Calculated properties

## collinsite (Ca₂MgH₄P₂O₁₀), -2% isotropic strain within the (001) plane
DFT (PBEsol) results
E_strain: 5.406 meV per atom
average in-plane stress (σxx + σyy)/2 (tensile > 0): -4.204 GPa

## tetragonal ordered Ba₀.₅Sr₀.₅ZrO₃ (P4/mmm), -2.4% (110) biaxial strain, out-of-plane dimension fixed
DFT (PBEsol) results
average electron effective mass: 0.47 m0

## trigonal Ge2 Ni5 Ru3 Si2 (P3m1), +1.6% isotropic strain within the (0001) plane
DFT (PBEsol) results
average volume per atom: 12.1 Å^3/atom

## AlW7 (P2/m)
EAM (force field) results
average volume per atom: 16.2 Å^3/atom

## MoNbS2Se2 (P-6m2)
DFT (PBE) results
near-Fermi-level density of states (DOS, window half-width ≈ 0.2 eV): 0.456 states/eV per atom

## orthorhombic C7 Fe2 Lu5 (Cmmm)
DFT (PBE) results
total magnetic moment per atom: 0.00 μ_B/atom

## Na2Ta2P3Cl3 (Amm2)
DFT (PBE) results
ρ_calc: 4.841 g cm⁻³
mean nearest-neighbor separation: 2.601 Å
unit-cell edge length a: 8.546 Å
unit-cell parameter b: 3.280 Å
c: 14.86 Å
mean Na-site bond distance (CN = 4): 2.849 Å

## monoclinic Ga1 Lu1 O3 (Cm)
rSCAN results
remark: doubtful: the cells may differ in a second way, such as a distortion that only some of them made, so their differences needn't come from the stated change
calculated band gap Eg: 3.10 eV

## monoclinic ordered GeS₀.₂₅Se₀.₇₅ (Pm), +0.5% strain applied along the [010] axis
DFT-LDA results
calculated band gap Eg: 0.68 eV
experiment: GeS0.25Se0.75 (alloy, Pnma): band gap 1.27 eV (nanostructure, diffuse reflectance)

## CsBa2Br5 (I4/mcm)
r2SCAN meta-GGA results
average electron effective mass: 0.81 m0

## 1T-stannic selenide
rev-vdW-DF2 results
C33: 28.04 GPa
C44: 9.69 GPa

## hexagonal Be2 Cl1 N2 Y1 (P6̄m2)
SevenNet-l3i5+D3(BJ) (machine-learned potential) results
formation energy per atom: -1.09 eV per atom

## monoclinic ordered Sn₀.₃₁₂₅Ge₀.₀₆₂₅Si₀.₆₂₅ (P2), -1% isotropic strain within the (100) plane
r2SCAN meta-GGA results
average volume per atom: 24.1 Å^3/atom

## cinnabar-phase cadmium(II) telluride, +1.5% isotropic strain within the (0001) plane
r2SCAN meta-GGA results
E_strain: 2.300 meV per atom
average in-plane stress (σxx + σyy)/2 (tensile > 0): 0.875 GPa

## orthorhombic ordered Zr₀.₇₅Hf₀.₂₅O₂ (Pmmm)
r2SCAN meta-GGA results
unit-cell edge length a: 3.590 Å
unit-cell parameter b: 5.077 Å
c: 7.180 Å
ρ_calc: 7.361 g cm⁻³
mean nearest-neighbor separation: 2.191 Å

## cubic ferrous telluride (Fm3̄m)
DFT (PBEsol) results
remark: not the ground state
ρ_calc: 8.039 g cm⁻³
mean nearest-neighbor separation: 2.666 Å
unit-cell edge length a: 5.332 Å
mean Fe-site bond distance (CN = 6): 2.666 Å
experiment: FeTe (tetragonal, P4/nmm): density 6.8 g/cm³ (298 K)

## monoclinic Ba3 Cr1 Mg1 O6 (C2/c)
PBE+U results
formation energy per atom: -2.80 eV per atom

## monoclinic Si1 Te6 Ti2 (C2/m), +2% isotropic strain within the (001) plane
r2SCAN+rVV10 results
near-Fermi-level density of states (DOS, window half-width ≈ 0.2 eV): 0.386 states/eV per atom

## chromium phosphorus tetrasulfide, nanosheet
rSCAN results
IP: 6.22 eV

## rhombohedral ordered Sc₀.₅Ga₀.₅N (R3̄m)
rev-vdW-DF2 results
average volume per atom: 10.6 Å^3/atom

## trigonal Hf1 Sn1 Te4 (P3̄m1)
PBE+D3(BJ) results
compression modulus: 31 GPa

## WNb2C3 (P-3m1), at 2.5 GPa
DFT (PBE) results
relative change in volume ΔV/V0: -0.764 %

## ZrFe2C (Fm-3m), on the lattice of TiFe2C
DFT (PBEsol) results
remark: doubtful
near-Fermi-level density of states (DOS, window half-width ≈ 0.2 eV): 0.080 states/eV per atom

## cubic Cl6 Te1 Tl2 (Fm3̄m)
DFT-LDA results
unit-cell edge length a: 9.744 Å
ρ_calc: 5.378 g cm⁻³
mean nearest-neighbor separation: 2.723 Å
d_min(Te–first shell): 2.517 Å
d_max from Te to its first coordination shell: 2.517 Å
experiment: a = 10.13 Å (K2PtCl6 type (J1_1))